Relaxed structures from a DFT study of Rh on As's site in As2Se3 (P21/c)

They can include metastable forms and reference structures, such as a clean host or a free molecule. Learned potentials proposed many of the starting structures, and made any amorphous part.

A periodic cell (As23RhSe36, charge -2), relaxed in DD-RSH-CAM:
60
Lattice="0 9.9959 0 0.1042 0 12.0943 12.9675 0 0.0064" pbc="T T T"
As 12.212 6.763 0.086
As 3.746 6.728 0.172
As 8.199 6.8 0.151
Se 0.014 8.748 1.205
Se 4.394 8.759 1.213
Se 8.599 8.838 1.281
Se 1.872 2.086 1.385
Se 6.301 1.945 1.47
Se 10.767 2.093 1.549
Se 6.576 5.901 1.809
Se 2.205 5.93 1.857
Se 10.775 5.931 1.909
As 1.578 8.013 2.886
As 5.963 7.951 2.866
As 10.211 8.034 2.884
As 4.932 2.946 3.228
As 0.595 3.087 3.169
As 9.289 3.081 3.197
Se 8.674 0.941 4.147
Se 0.041 1.001 4.179
Se 4.318 0.868 4.251
Se 4.579 6.933 4.598
Se 0.185 6.968 4.592
Se 8.834 7.031 4.603
Se 2.271 3.78 4.777
Se 6.488 3.732 4.889
Se 10.759 3.882 4.901
As 2.717 1.728 5.895
As 7.197 1.678 5.885
As 11.481 1.812 5.913
As 5.98 8.118 6.19
As 10.237 8.284 6.161
As 1.343 7.986 6.442
Se 2.525 6.009 7.179
Se 11.029 6.349 7.241
Se 6.641 6.104 7.278
Se 4.162 2.815 7.534
Se 8.661 2.82 7.535
Se 12.759 2.988 7.571
Se 4.507 8.97 7.907
Se 8.675 9.021 7.877
Se 12.357 9.939 7.977
As 12.702 7.642 8.44
As 3.916 6.869 8.902
As 8.241 6.91 8.906
Rh 11.272 1.912 9.205
As 7.408 1.76 9.301
As 2.701 1.928 9.265
Se 2.212 4.061 10.23
Se 10.845 4.073 10.228
Se 6.741 3.842 10.28
Se 2.471 7.848 10.601
Se 6.847 7.896 10.63
Se 9.363 1.129 10.671
Se 10.881 7.892 10.737
Se 4.304 1.122 10.894
Se 12.854 1.299 10.858
As 5.073 3.123 11.91
As 0.583 3.322 11.882
As 9.483 3.188 11.953

A periodic cell (As23RhSe36, charge -3, net moment 1 μB), relaxed in DD-RSH-CAM:
60
Lattice="0 9.9959 0 0.1042 0 12.0943 12.9675 0 0.0064" pbc="T T T"
As 3.674 6.704 0.129
As 12.225 6.803 0.063
As 8.088 6.884 0.088
Se 0.077 8.817 1.15
Se 8.626 8.95 1.143
Se 4.3 8.751 1.175
Se 6.196 1.905 1.56
Se 2.099 1.846 1.725
Se 10.83 1.661 1.774
Se 2.111 5.867 1.779
Se 6.576 5.973 1.776
Se 10.69 6.053 1.779
As 1.541 7.961 2.834
As 5.91 8.029 2.809
As 10.211 8.171 2.794
As 4.68 2.859 3.224
As 9.334 2.839 3.255
As 0.676 2.871 3.265
Se 8.528 0.852 4.337
Se 4.284 0.831 4.425
Se 0.048 0.91 4.545
Se 0.138 6.968 4.536
Se 4.573 6.989 4.545
Se 8.864 7.14 4.513
Se 6.351 3.78 4.793
Se 2.237 3.802 4.898
Se 10.754 3.696 4.968
As 6.99 1.821 5.951
As 2.763 1.829 6.077
As 10.298 8.369 6.109
As 1.472 8.236 6.166
As 5.929 8.2 6.165
As 11.488 1.785 6.27
Se 2.164 6.178 7.224
Se 6.663 6.193 7.215
Se 10.692 6.27 7.156
Se 8.436 3.049 7.489
Se 4.212 3.014 7.627
Se 12.704 3.092 7.81
Se 12.924 9.088 7.753
Se 8.691 9.186 7.758
Se 4.395 8.999 7.855
As 3.749 6.896 8.842
As 8.202 7.097 8.85
As 12.211 6.753 8.943
As 7.403 1.94 9.335
As 2.711 2.019 9.284
Rh 11.516 2.794 10.106
Se 10.741 5.018 10.174
Se 2.185 4.076 10.339
Se 9.481 1.2 10.414
Se 6.78 3.923 10.51
Se 2.412 7.901 10.598
Se 6.75 8.034 10.572
Se 11.108 8.19 10.582
Se 0.158 1.002 10.806
Se 4.311 1.145 10.885
As 0.418 3.065 11.754
As 9.996 2.926 11.995
As 5.025 3.107 11.989

A periodic cell (As23RhSe36, charge -4), relaxed in DD-RSH-CAM with forces of up to 0.10 eV/Å left:
60
Lattice="0 9.9959 0 0.1042 0 12.0943 12.9675 0 0.0064" pbc="T T T"
As 3.656 6.673 0.133
As 8.073 6.881 0.074
Se 12.969 8.755 1.146
Se 8.64 8.944 1.126
Se 4.292 8.73 1.157
Se 6.13 1.847 1.548
Se 10.817 1.603 1.803
Se 2.3 1.749 1.838
Se 2.089 5.856 1.777
Se 6.572 5.966 1.768
Se 10.618 5.998 1.759
As 1.484 7.972 2.801
As 5.896 8.02 2.799
As 10.235 8.148 2.766
As 0.765 2.801 3.245
As 4.539 2.753 3.187
As 9.331 2.8 3.271
Se 8.53 0.847 4.399
Se 4.335 0.787 4.529
Se 0.12 6.979 4.545
Se 4.563 6.982 4.534
Se 8.868 7.133 4.497
Se 0.078 0.894 4.594
Se 6.354 3.785 4.736
Se 10.797 3.691 4.941
Se 2.263 3.795 4.901
As 6.963 1.897 5.965
As 2.804 1.849 6.134
As 10.284 8.375 6.095
As 5.933 8.174 6.158
As 1.463 8.261 6.16
As 11.509 1.809 6.3
Se 10.685 6.274 7.147
Se 2.133 6.193 7.216
Se 6.674 6.168 7.202
Se 8.437 3.098 7.512
Se 4.245 3.054 7.635
Se 8.675 9.19 7.734
Se 12.715 3.132 7.842
Se 4.397 8.988 7.844
Se 12.935 9.109 7.768
As 3.736 6.882 8.828
As 8.207 7.096 8.836
As 12.184 6.758 8.953
As 2.657 2.038 9.285
As 7.37 1.98 9.329
Rh 11.614 2.813 10.174
Se 10.713 5.048 10.194
Se 2.295 4.16 10.269
Se 9.46 1.256 10.373
Se 6.758 3.936 10.56
Se 2.402 7.879 10.592
Se 6.737 8.031 10.555
Se 11.089 8.216 10.576
Se 0.345 1.127 10.918
Se 4.282 1.141 10.854
As 0.407 3.324 11.638
As 10.051 2.899 12.003
As 4.977 3.085 11.991
As 12.216 6.676 12.072

A periodic cell (As23RhSe36, charge +1, net moment 1 μB), relaxed in DD-RSH-CAM:
60
Lattice="0 9.9959 0 0.1042 0 12.0943 12.9675 0 0.0064" pbc="T T T"
As 3.817 6.784 0.131
As 8.144 6.781 0.136
As 12.507 6.763 0.156
Se 0.14 8.842 1.125
Se 4.474 8.819 1.171
Se 8.816 8.816 1.162
Se 1.733 2.057 1.418
Se 6.207 2.046 1.486
Se 10.586 2.114 1.518
Se 2.287 6.01 1.844
Se 6.615 5.957 1.825
Se 10.98 5.948 1.856
As 6.033 8.045 2.837
As 1.706 8.114 2.825
As 10.38 8.052 2.831
As 0.438 3.051 3.222
As 4.861 3.024 3.269
As 9.119 3.04 3.257
Se 8.523 0.897 4.166
Se 12.871 0.931 4.206
Se 4.275 0.929 4.274
Se 0.343 7.073 4.545
Se 4.66 7.03 4.562
Se 9.014 7.036 4.562
Se 2.089 3.794 4.817
Se 6.453 3.777 4.918
Se 10.63 3.74 4.968
As 7.113 1.706 5.928
As 11.324 1.662 5.927
As 2.651 1.751 5.888
As 1.732 8.219 6.186
As 6.046 8.21 6.179
As 10.427 8.196 6.172
Se 2.373 6.167 7.216
Se 6.748 6.194 7.237
Se 11.058 6.16 7.224
Se 12.597 2.821 7.6
Se 4.011 2.881 7.571
Se 8.568 2.908 7.584
Se 0.205 9.032 7.897
Se 4.538 9.03 7.886
Se 8.898 9.072 7.856
As 3.931 6.939 8.882
As 12.622 6.919 8.889
As 8.299 6.991 8.894
Rh 10.965 2.039 9.246
As 7.165 1.923 9.291
As 2.612 1.961 9.31
Se 6.551 3.997 10.29
Se 1.974 4.072 10.256
Se 10.782 4.135 10.302
Se 11.206 7.886 10.609
Se 2.546 7.961 10.592
Se 6.897 7.987 10.606
Se 9.082 1.324 10.716
Se 12.594 1.339 10.717
Se 4.222 1.206 10.933
As 4.944 3.233 11.955
As 0.444 3.302 11.953
As 9.325 3.354 12.038
